Simulation summary

Compound; Symmetry; measured; Functional; E_form [eV/atom]
strontiofluorite (SrF2); -; formation enthalpy -1217 kJ/mol (fluorite); r²SCAN; -4.25
CoLaGe3; I4mm; -; rVV10; -0.55
Os2Si3; Pbcn; formation enthalpy -49.5 kcal/mol (298 K); vdW-DF3-opt2; -0.42
scheelite-type WPbO4; I41/a; formation enthalpy -1121 kJ/mol, or -1.936 eV/atom (tetragonal); r2SCAN0; -2.00
SrGe2; P-3m1; -; BEEF-vdW; -0.49
Sn2BaS5; Pccn; -; optB88-vdW; -0.95
CdNa2Ge2Se6; Cc; -; r2SCAN0; -0.78
enargite-type Cu3PS4; -; -; SCAN; -0.37
cubic Heusler GaMnNi2; -; formation enthalpy -119 kJ/mol (give or take 0.04, by high-temperature direct reaction calorimetry); OFR2; -0.30
SrN2O6; Pa-3; formation enthalpy -978 kJ/mol (298 K); LDA; -1.49
antifluorite Li2S; -; formation enthalpy -106.7 kcal/mol (298 K); vdW-DF-cx; -1.38
TiCl4; P21/c; -; r2SCANh; -1.86
Mn3Si; Fm-3m; formation enthalpy -110.5 kJ/mol (cubic, 298 K); r²SCAN; -0.20
Ba3ThSe7; Imm2; -; r2SCAN+rVV10; -1.92
ferroelectric TaLiO3; -; formation enthalpy -1419.2 kJ/mol (hexagonal, 298 K); r2SCAN+rVV10, corrected for spin-orbit coupling; -2.98
delafossite InAgO2; -; -; r2SCANh; -1.24